{"formula": "Nb3KO8", "sg": "Cmcm", "case": "structure from r2SCAN relaxation", "xc": "HISS", "theoretical smallest direct gap [eV]": 5.06}
{"formula": "bixbyite Y2O3", "lab value": "band gap 5.5 eV (bixbyite)", "xc": "HSE06 hybrid DFT", "theoretical smallest direct gap [eV]": 5.70}
{"formula": "FeOCl", "sg": "Pmmn", "xc": "revPBE", "remark": "it relaxed far from the starting structure", "theoretical smallest direct gap [eV]": 0.59}
{"formula": "Sr2SnS3F2", "sg": "Pnma", "xc": "r²SCANh", "theoretical smallest direct gap [eV]": 3.23}